Formula; Space group; Case; Method; Remark; Result; experiment
TiIrBe4; F-43m; -; r2SCAN; -; "G 153 GPa; Young's modulus E 363 GPa"; -
Bi12Sc11AlO48; C2; -; r2SCANh; -; "calculated electronic band gap E_g with SOC included 2.45 eV; theoretical density 7.11 g cm⁻³; energy relative to the most stable decomposition products 39 meV per atom"; -
ThBi; Fm-3m; -; r2SCAN+rVV10; -; bulk modulus K 79 GPa; -
CuV2O6; P-1; -; r2SCAN+U; the magnetic order is undecided; "largest site-resolved magnetic moment 0.65 μB; J_s 0.00 T; magnetic energy difference ΔE = E_other − E_FM (lowest-energy other order) 0.0 meV per magnetic atom"; ordered moment 0.72 μB (for Cu, assuming one of two possible magnetic structures, extrapolated to 0 K, by neutron diffraction, on a powder)
CaMg4Sn2(221); P42/mnm; -; r2SCAN; on the Sn side of (221), next to Mg; "energy barrier for NH3 dissociation from the molecularly adsorbed state (r²SCAN) 1.21 eV; E_a(NH3(g) dissociative adsorption, r2SCAN) 0.28 eV; transition-state (TS) energy for NH3 splitting at the r2SCAN level 0.284 eV"; -
SrPb7Al16Te32; I422; -; HSEsol; -; magnetic moment 0.00 μB/atom; -
Ir2Sn3; P63/mmc; (10-10) surface; r2SCAN; -; electron work function 4.41 eV; -
CeNi2GeN; Cmcm; -; RPBE; −1.33 eV on another face; RPBE ΔΔE_ads (H − CH3) -1.06 eV; -
AlN; Fm-3m; -; G0W0@r2SCAN; -; calculated G0W0 band gap 6.89 eV; AlN (wurtzite, P63mc): band gap 6.2 eV (300 K, direct)
Sr3BiBr3; I4132; -; r2SCAN+rVV10; -; "theoretical density 4.43 g cm⁻³; energy relative to the most stable decomposition products 50 meV per atom; cohesive energy (E_coh) 3.77 eV/atom"; -
ordered In0.75Ga0.25Sb; I-42m; carbon interstitial defect; the study of a defect (r2SCAN+rVV10, against HSE06's band edges); -; "defect formation energy at mid-gap under the most favorable growth conditions 4.31 eV; interstitial formation energy at mid-gap (elemental reference) 4.31 eV"; -
NaGdO2; R-3m; -; r2SCAN; -; "equilibrium crystal shape (ECS) elongation 1; equilibrium crystal shape (ECS) flatness 1.191; dominant facet family's share of the equilibrium crystal shape (ECS) area 85 %; surface energy weighted by Wulff facet area fractions 0.77 J m⁻²; formation energy of a 5 nm nanoparticle -2.832 eV/atom; sphericity (Wulff construction) 0.83"; -